{"formula": "Hf3N4", "sg": "C2/m", "case": "(001) surface, 5.4 Å film", "xc": "r2SCAN", "surface energy [J/m²]": 1.55}
{"formula": "tetragonal Rh₂SrZn₂", "sg": "I4/mmm, no. 139", "case": "(100) slab, 4.3-Å-thick slab", "xc": "PBEsol", "work function [eV]": 3.42}
{"formula": "tetragonal HfNbSn", "sg": "I4/mmm, no. 139", "case": "(001) slab, 15.2-Å-thick slab", "xc": "PET-OMat-S (machine-learned potential)", "surface energy [J/m²]": 0.96}
{"formula": "trigonal HfS₆TaZr", "sg": "P312, no. 149", "case": "neutral interstitial tantalum (Taᵢ), supercell of 27 atoms", "xc": "r2SCAN+D3(BJ)", "largest shift of a host atom [Å]": 2.917}
{"formula": "rhombohedral Bi₂LaO₆Sc", "sg": "R3, no. 146", "case": "phosphorus-for-oxygen substitution (P_O) (site 2 of 2), 1/24 substitution", "xc": "r2SCAN+D3(BJ)", "net spin moment of the cell [μB]": 1, "largest spin moment on one atom [μB]": 0.380}
{"formula": "AgInGeO4", "sg": "I-4", "xc": "r2SCAN", "lattice constant a [Å]": 5.440, "lattice constant c [Å]": 7.775}
{"formula": "trigonal C₂N₃Nb₄V", "sg": "P3m1, no. 156", "case": "cobalt-for-vanadium substitution (Co_V), 1/4 substitution", "xc": "r2SCAN+rVV10", "density of states within about 0.4 eV of the Fermi level [states/eV per atom]": 0.372, "spin polarisation near the Fermi level [%]": 1.44, "largest spin moment on one atom [μB]": 1.807}
{"formula": "monoclinic Al₂BiO₆Y", "sg": "Cm, no. 8", "xc": "SevenNet-0 (machine-learned potential)", "bulk modulus [GPa]": 105}
{"formula": "orthorhombic FeGa₄IrY₂", "sg": "Amm2, no. 38", "case": "neutral iron-on-gallium antisite (Fe_Ga) (next to 1 Fe, 1 Ga and 2 Ir), 32-atom supercell, referenced to the pure elements", "xc": "HSE06", "remark": "not the ground state; doubtful: it includes the strain energy of another functional's geometry", "defect formation energy [eV]": 0.82}
{"formula": "cubic AlCoCuTa", "sg": "F4̄3m, no. 216", "xc": "EAM (force field)", "volume [Å³ per atom]": 14.0}
{"formula": "triclinic Co₁₅Mo₃Nb₂Pt₃Ta", "sg": "P1, no. 1", "xc": "PBEsol", "mean distance from Nb to its 12 nearest neighbours [Å]": 2.600}
{"formula": "CuIrS2", "sg": "C2/m", "case": "(100) surface, 11.7 Å film", "xc": "HSE06", "mean distance to the nearest neighbour [Å]": 2.300, "distance between the film's outermost nuclei [Å]": 10.72, "shortest distance between two atoms [Å]": 2.201}
{"formula": "orthorhombic AlMg₂Pd₅", "sg": "Pbam, no. 55", "case": "(100) slab, 13.5-Å-thick slab", "xc": "HISS", "theoretical band gap [eV]": 0.00}
{"formula": "Sc4PAsSb2", "sg": "P2/m", "case": "Sn substituting for As, 1 in 4", "xc": "PBEsol", "substitution energy [eV]": 2.18}
{"formula": "orthorhombic N₄TaW₃", "sg": "Pmm2, no. 25", "case": "tin-for-tungsten substitution (Sn_W) (site 2 of 3), 1/12 substitution", "xc": "r2SCAN", "lattice constant a [Å]": 2.880, "lattice constant b [Å]": 2.938, "lattice constant c [Å]": 10.06, "mean distance from the doped site to its 6 nearest neighbours [Å]": 2.404, "change in volume per atom [%]": 3.114}
{"formula": "orthorhombic Cd₂Hg₂STe₃", "sg": "Pmm2, no. 25", "case": "neutral vacancy on the tellurium sublattice (V_Te) (site 2 of 3), supercell of 32 atoms", "xc": "PBEsol", "mean outward shift of the defect site's first shell of neighbours [Å]": -0.146, "largest shift of a host atom [Å]": 0.906}
{"formula": "Er2Si2O7", "sg": "C2/m", "xc": "OFR2", "largest spin moment on one atom [μB]": 2.888, "experiment": "ordered moment = 6.61 μB (for Er, at 0.32 K, by neutron diffraction, on a powder)"}
{"formula": "tetragonal Br₁₂Cs₄PbSn₃", "sg": "I4/m, no. 87", "xc": "r2SCAN", "energy of formation [eV per atom]": -1.50}
{"formula": "trigonal RuZn₂Zr₃", "sg": "P3̄m1, no. 164", "xc": "PBEsol", "remark": "without LO-TO splitting", "top optical phonon [cm⁻¹]": 225}
{"formula": "tetragonal AgCa₄Cu₃F₄Te₄", "sg": "I4̄2m, no. 121", "xc": "r2SCAN", "energy of formation [eV per atom]": -2.06}
{"formula": "monoclinic Co₃Fe₂Ni₄", "sg": "C2/m, no. 12", "xc": "LDA", "net moment [μB per atom]": 1.37}
{"formula": "trigonal HfMoN₄Zr₂", "sg": "P3m1, no. 156", "case": "niobium-for-hafnium substitution (Nb_Hf), 1/4 substitution", "xc": "r2SCAN", "density of states within about 0.4 eV of the Fermi level [states/eV per atom]": 0.460}
{"formula": "triclinic AgCu₃Se₆Si₂", "sg": "P1, no. 1", "xc": "r2SCAN", "volume [Å³ per atom]": 21.7}
{"formula": "Mg2FeCo3", "sg": "R-3m", "case": "Zn substituting for Co, 1 in 12", "xc": "PBEsol", "remark": "doubtful", "net spin moment of the cell [μB]": 21.59}